Computed values

## orthorhombic SrLaFeO4 (Cmcm)
DFT (PBEsol) results
density of states within about 0.4 eV of the Fermi energy: 0.306 states/eV per atom
spin polarisation in the vicinity of the Fermi level: -51.40 %

## L10 PtFe
revTPSS results
remark: not the ground state
density of states within about 0.4 eV of the Fermi energy: 0.904 states/eV per atom
maximum site-projected spin moment: 2.962 μB
measured: ordered moment 2.8 μB (for Fe, by neutron diffraction, on a bulk sample)

## orthorhombic Mo2C, +1% biaxial strain parallel to (001)
DFT (PBE) results
density of states within about 0.4 eV of the Fermi energy: 0.591 states/eV per atom
elastic strain energy: 3.763 meV atom⁻¹
average in-plane stress (tensile positive): 5.004 GPa

## orthorhombic Fe4S3F5 (Cmcm)
DFT (PBEsol) results
remark: not the ground state
density of states within about 0.4 eV of the Fermi energy: 0.744 states/eV per atom
spin polarisation in the vicinity of the Fermi level: -71.96 %
maximum site-projected spin moment: 3.509 μB

## tetragonal HfNi12Ga3 (P4/mmm), +2% biaxial strain in (001), no Poisson relaxation
DFT (PBE) results
remark: doubtful
density of states within about 0.4 eV of the Fermi energy: 0.799 states/eV per atom

## trigonal NbW3S2Se6 (P3m1), +1.2% biaxial strain parallel to (0001)
GFN1-xTB (tight binding) results
density of states within about 0.4 eV of the Fermi energy: 0.343 states/eV per atom
elastic strain energy: 2.929 meV atom⁻¹
average in-plane stress (tensile positive): 2.116 GPa

## orthorhombic Si7Ge3Sn4 (Imm2)
r2SCAN meta-GGA results
density of states within about 0.4 eV of the Fermi energy: 0.060 states/eV per atom

## Ba3TaTi2O9 (P4/mmm), +1% biaxial strain in the (001) plane
DFT (PBEsol) results
density of states within about 0.4 eV of the Fermi energy: 0.187 states/eV per atom
elastic strain energy: 2.715 meV atom⁻¹
average in-plane stress (tensile positive): 3.606 GPa

## Hf5NbN6 (P2/m)
vdW-DF-cx results
density of states within about 0.4 eV of the Fermi energy: 0.302 states/eV per atom

## hexagonal HfMo2N3 (P-6m2)
DFT (PBEsol) results
density of states within about 0.4 eV of the Fermi energy: 0.411 states/eV per atom

## tetragonal Fe2As (P4/nmm)
LAK results
density of states within about 0.4 eV of the Fermi energy: 0.637 states/eV per atom
maximum site-projected spin moment: 2.687 μB
measured: ordered moment 1.28 μB (for Fe, 290 K, Fe I site)

## Co2RhNiP2 (P-62m), +2% uniaxial strain along [0001]
DFT (PBEsol) results
remark: doubtful
density of states within about 0.4 eV of the Fermi energy: 0.803 states/eV per atom
spin polarisation in the vicinity of the Fermi level: -48.27 %

## orthorhombic Sc3Co2Ge3 (Cmcm), +1% biaxial strain parallel to (001)
LAK results
density of states within about 0.4 eV of the Fermi energy: 0.583 states/eV per atom

## monoclinic HfTaC2 (C2/m), C2/m site ordering
DFT-LDA results
density of states within about 0.4 eV of the Fermi energy: 0.265 states/eV per atom

## hexagonal SnSi5 (P-6m2), lattice parameters set to GeSi5 values
r2SCAN meta-GGA results
density of states within about 0.4 eV of the Fermi energy: 0.093 states/eV per atom

## orthorhombic SbBr4 (Cmmm)
r2SCAN+rVV10 results
remark: doubtful
density of states within about 0.4 eV of the Fermi energy: 0.208 states/eV per atom

## monoclinic In4Al2N3P3 (Cm)
DFT-LDA results
density of states within about 0.4 eV of the Fermi energy: 0.108 states/eV per atom

## Fe7NiB4 (Amm2), at 2.5 GPa
optB86b-vdW results
density of states within about 0.4 eV of the Fermi energy: 0.812 states/eV per atom
spin polarisation in the vicinity of the Fermi level: -16.98 %
maximum site-projected spin moment: 1.987 μB

## monoclinic Si3CGe2 (Cm)
r2SCAN meta-GGA results
density of states within about 0.4 eV of the Fermi energy: 0.113 states/eV per atom

## monoclinic ZrNbO4 (P21/m)
PBE+U results
remark: doubtful
density of states within about 0.4 eV of the Fermi energy: 0.543 states/eV per atom

## ZrTiAs2 (P-6m2), P-6m2 order with 27% unlike pairs
BLYP results
density of states within about 0.4 eV of the Fermi energy: 0.547 states/eV per atom

## cubic Mn3GaN (Pm-3m), AFM stacking of FM (111) layers
DFT (PBEsol) results
density of states within about 0.4 eV of the Fermi energy: 0.790 states/eV per atom
maximum site-projected spin moment: 1.322 μB
total energy relative to the ferromagnetically initialized calculation: -4.84 meV per Mn atom
measured: Mn3GaN (cubic, Pm-3m): ordered moment 2.34 μB (for Mn, 4.2 K)

## TiNbMo2O10 (P4mm)
DFT (PBE) results
remark: doubtful
density of states within about 0.4 eV of the Fermi energy: 0.191 states/eV per atom

## monoclinic Ca2SbVO6 (P21/c)
LAK results
density of states within about 0.4 eV of the Fermi energy: 0.176 states/eV per atom
spin polarisation in the vicinity of the Fermi level: 70.77 %
maximum site-projected spin moment: 1.689 μB